Bi substituting for Sn in SrGaSnH (P3m1) (1 in 9) was studied in r2SCAN (remark: doubtful), where its total magnetization of the cell equals 0.250 μB and its maximum site-projected spin moment equals 0.011 μB.
Within PBE+D3(BJ), a freestanding sheet of orthorhombic As (4L) is found to have a cleavage energy Ecl of 0.67 J/m^2.
Within HSEsol, the wurtzite BP(11-20) surface (slab thickness = 4.7 Å) is found to have a theoretical lowest direct band-gap energy E_dir of 1.471 eV. Experiment gives BP (F-43m) a smallest direct gap of 4.25 eV (film, photo- and electroreflectance).
Within PBEsol, P replacing O (P_O) (6-fold site) in tetragonal SrHfO3 (site fraction 1/18) is found to have a cell parameter a of 5.704 angstrom, a cell length c of 8.606 angstrom, a ⟨dNN⟩ (dopant site, 2-fold coordination) of 2.470 angstrom and an atomic volume change ΔΩ/Ω0 of 4.187 %.